DFT results

CdCl2-type I2Ni by PBEsol => lattice parameter along the a axis 3.877 angstrom, length of lattice vector c 18.827 angstrom; vs expt.: a = 3.892 Å (CdCl2 type)
tetragonal AgGaS2 by r2SCAN0 => lattice parameter along the a axis 5.761 angstrom, length of lattice vector c 10.336 angstrom; vs expt.: a = 5.754, c = 10.295 Å (diffraction)
hcp Co by rev-vdW-DF2 => lattice parameter along the a axis 2.476 angstrom, length of lattice vector c 4.000 angstrom; vs expt.: a = 2.506, c = 4.065 Å (hexagonal)
AgCs2S4V in Fddd, no. 70 by LAK => lattice parameter along the a axis 5.989 angstrom, unit-cell parameter b 14.193 angstrom, length of lattice vector c 24.345 angstrom; vs expt.: a = 5.846, b = 13.943, c = 24.241 Å (on the paper's own axes)
YAB (Al3B4O12Y) by r2SCANh => lattice parameter along the a axis 9.264 angstrom, length of lattice vector c 7.209 angstrom; vs expt.: a = 9.295, c = 7.243 Å (huntite type, single crystal, X-ray diffraction)
FeB-type YPt in Pnma by r2SCAN => lattice parameter along the a axis 7.079 angstrom, unit-cell parameter b 4.489 angstrom, length of lattice vector c 5.555 angstrom
In3Pd2 in P-3m1, no. 164 by optB88-vdW => lattice parameter along the a axis 4.595 angstrom, length of lattice vector c 5.628 angstrom; vs expt.: a = 4.535, c = 5.512 Å (D5_13)
Ba2O18Te3V4 in C2/c, no. 15 by BLYP (remark: it relaxed far from the starting structure) => lattice parameter along the a axis 21.064 angstrom, unit-cell parameter b 6.013 angstrom, length of lattice vector c 15.282 angstrom, angle β between lattice vectors a and c 99.99 °